Computed values

Q: What does MACE-MPA-0 (machine-learned potential) give for rhombohedral Bi₂RuAlO₆ (#148)?
A: The bulk modulus B is 113 GPa.

Task: estimate the SevenNet-0 (machine-learned potential) result for rhombohedral Cd₂SnGeO₆ (#146).
Answer: average volume per atom 13 Å³ per atom

Q: What does DFT (PBE) give for hexagonal NbMo₂CrN₄ (#187) (remark: doubtful: it includes the strain energy of another functional's geometry)?
A: The formation energy is -0.6 eV/atom.

Q: What does DFT (PBE) give for β-HgS (F-43m)?
A: The formation energy is -0.2 eV/atom.
Measurements on it find a formation enthalpy of -53.6 kJ/mol (black, cubic).

Q: What does PBE+D3(BJ) give for rhombohedral Sb₁₀Se₃ (#166)?
A: The density of states N(E) averaged over approximately E_F ± 0.4 eV is 0.185 states/eV per atom.

Task: estimate the DFT (LDA) result for monoclinic ZrTi₂GeO₈ (#3) (uniaxial [010] strain of +3%, laterally clamped).
Answer: calculated minimum vertical band gap 2.582 eV

Task: estimate the PBE0 result for MgCdZnO3 (P3m1) (-0.75% uniaxial strain along [1-100]).
Answer: calculated VBM–CBM gap 3.2 eV

Q: What does DFT (PBE) give for tetragonal InGa₅As₂N₈ (#111) (remark: doubtful: it includes the strain energy of another functional's geometry)?
A: The formation energy is 0.0 eV/atom.

Q: What does DFT (PBEsol) give for orthorhombic InAlPAs (#25) (under biaxial strain of -0.75% in the (001) plane)?
A: The strain energy E_s is 0.848 meV/atom and the average of the two in-plane principal stresses (tension taken as positive) is -0.747 GPa.

Task: estimate the PBE+U result for trigonal Li₂MnV₃O₈ (#159).
Answer: average volume per atom 11 Å³ per atom

Task: estimate the DFT (PBEsol) result for Pb2ZrSnO6 (I4/m) (at 4 GPa).
Answer: change in cell volume -2.302 %

Q: What does DFT (PBEsol) give for tetragonal ordered Sc₀.₅In₀.₅N (#123)?
A: The formation energy is -0.9 eV/atom.

Q: What does DFT (PBE) give for tetragonal Hf₂Ti₂VN₅ (#139) (under biaxial strain of -1% in the (001) plane)?
A: The density of states N(E) averaged over approximately E_F ± 0.2 eV is 0.463 states/eV per atom.

Task: estimate the PET-MAD-S 1.6 (machine-learned potential) result for zinc blende gallium antimonide.
Answer: average volume per atom 29 Å³ per atom

Q: What does PBE+D3(BJ) give for monoclinic Sn₃S₄Se₂ (#12) (C2/m ordering, 50% unlike pairs)?
A: The energy measured from that of the C2/m ordering with an unlike-pair fraction of 39% is -1.025 meV/atom.

Task: estimate the DFT (PBE) result for tetragonal TaO₂F (tantalum dioxyfluoride) (#131) (under biaxial strain of -1.5% in the (001) plane).
Answer: out-of-plane strain normal to (001) 0.172 %

Task: estimate the DFT (PBEsol) result for orthorhombic WAg (#65).
Answer: density of states N(E) averaged over approximately E_F ± 0.2 eV 0.634 states/eV per atom and ⟨v_F⟩ 5.877 10⁵ m/s

Q: What does hybrid DFT (HSE06) give for orthorhombic WVO₄ (#65) (opposite spins on successive (110) layers)?
A: The calculated VBM–CBM gap is 0.0 eV.

Q: What does PBE0@PBE give for polar orthorhombic zirconium dioxide (ε_[001] = +1.5%, uniaxial)?
A: The calculated minimum vertical band gap is 6.694 eV.
As measured, unstrained ZrO2 (monoclinic, P21/c) has a smallest direct gap of 5.3 eV (electron energy loss spectroscopy).

Task: estimate the revPBE result for tetragonal Pb₂HfTiO₆ (#99) (remark: doubtful: it includes the strain energy of another functional's geometry).
Answer: formation energy -2.3 eV/atom

Task: estimate the DFT (LDA) result for tetragonal ScNbO₄ (scandium niobate) (#115) (P = 8 GPa).
Answer: hole eff. mass (directional harmonic avg.) 1.213 m_e

Task: estimate the r²SCAN+D3(BJ) result for trigonal NbWSe₄ (#164) (under biaxial strain of -1.6% in the (0001) plane).
Answer: out-of-plane strain normal to (0001) 0.556 %

Task: estimate the DFT (LDA) result for orthorhombic Sn₂PbSi (#25) (remark: doubtful).
Answer: density of states N(E) averaged over approximately E_F ± 0.2 eV 0.054 states/eV per atom

Q: What does DFT (r2SCAN) give for monoclinic Li₄Cr₃CoO₈ (#3)?
A: The largest local magnetic moment (spin contribution) is 2.840 μ_B.

Task: estimate the WC result for cubic Laves phase ZrMn₂.
Answer: magnetization M 0.5 μ_B/atom

Q: What does MACE-MPA-0 (machine-learned potential) give for orthorhombic In₂GaPSb₂ (#44)?
A: The lowest optical phonon frequency at Γ (imaginary shown as negative) is 44.44 1/cm.

Q: What does GFN1-xTB (tight binding) give for orthorhombic RuCo₃Si₈ (#65)?
A: The isotropic shear modulus μ (Hill approximation) is 29.76 GPa and the E_VRH is 84.08 GPa.

Q: What does DFT (LDA) give for Hf2GaAl (Cmmm) (+1% biaxial strain in the (010) plane)?
A: The average volume per atom is 18 Å³ per atom.

Q: What does MACE-MPA-0 (machine-learned potential) give for monoclinic InB₃O₆ (#5)?
A: The lowest optical phonon frequency at Γ (imaginary shown as negative) is 123.0 1/cm.

Task: estimate the DFT (PBEsol) result for monoclinic Co₂PtNi (#12) (under biaxial strain of +1.2% in the (001) plane).
Answer: magnetization M 1.1 μ_B/atom

Task: estimate the DFT (PBE) result for a 2D sheet of SbNbC₂ (+2.4% in-plane uniaxial strain perpendicular to the shortest lattice vector, other dimensions fixed).
Answer: hole eff. mass (directional harmonic avg.) 0.689 m_e

Task: estimate the DFT (LDA) result for ScVS2Se2 (P3m1) (remark: doubtful: it includes the strain energy of another functional's geometry).
Answer: formation energy -1.1 eV/atom